{"formula": "tetragonal AlAg₂BS₄", "sg": "I-4, no. 82", "case": "biaxially strained by +1.5% in the (001) plane, cell otherwise fixed", "xc": "r2SCAN", "static εr": 9}
{"formula": "orthorhombic Cu₂SiS₃", "sg": "Cmc2₁, no. 36", "case": "biaxially strained by +2.25% in the (010) plane, cell otherwise fixed", "xc": "PET-OMat-S (machine-learned potential)", "elastic strain energy [meV per atom]": 9.878, "average in-plane stress (σxx + σyy)/2 (tensile > 0) [GPa]": 3.752}
{"formula": "GeSi7", "sg": "P-4m2", "case": "-1.5% uniaxial strain along [001]", "xc": "Tersoff (force field)", "elastic strain energy [meV per atom]": 1.332, "uniaxial tensile stress (negative in compression) [GPa]": -1.389}
{"formula": "orthorhombic Mn₂B₂Si", "sg": "Cmmm, no. 65", "xc": "PBEsol", "remark": "without LO-TO splitting", "highest Γ-point phonon frequency [cm^-1]": 959}
{"formula": "NiPd3In2", "sg": "P-3m1", "xc": "PBEsol", "remark": "without LO-TO splitting", "highest Γ-point phonon frequency [cm^-1]": 199}
{"formula": "CsAuC2", "sg": "P4/mmm", "xc": "HSE06", "remark": "without LO-TO splitting", "highest Γ-point phonon frequency [cm^-1]": 2063, "measured": "highest zone-centre phonon = 1993 cm⁻¹ (powder, Raman)"}
{"formula": "hexagonal AuLaAs", "sg": "P6₃/mmc, no. 194", "xc": "PBEsol", "density of states within about 0.2 eV of the Fermi energy [states/eV per atom]": 0.873, "modulus of rigidity (Hill average) [GPa]": 41.73, "Young's modulus E in the Hill approximation [GPa]": 108.9, "elastic stiffness constant C11 [GPa]": 170.8, "elastic stiffness constant C12 [GPa]": 80.34, "elastic stiffness constant C13 [GPa]": 65.68}
{"formula": "monoclinic Ag₂InYSr₂Se₆", "sg": "Cm, no. 8", "xc": "r2SCAN", "mean atomic volume [Å^3/atom]": 26}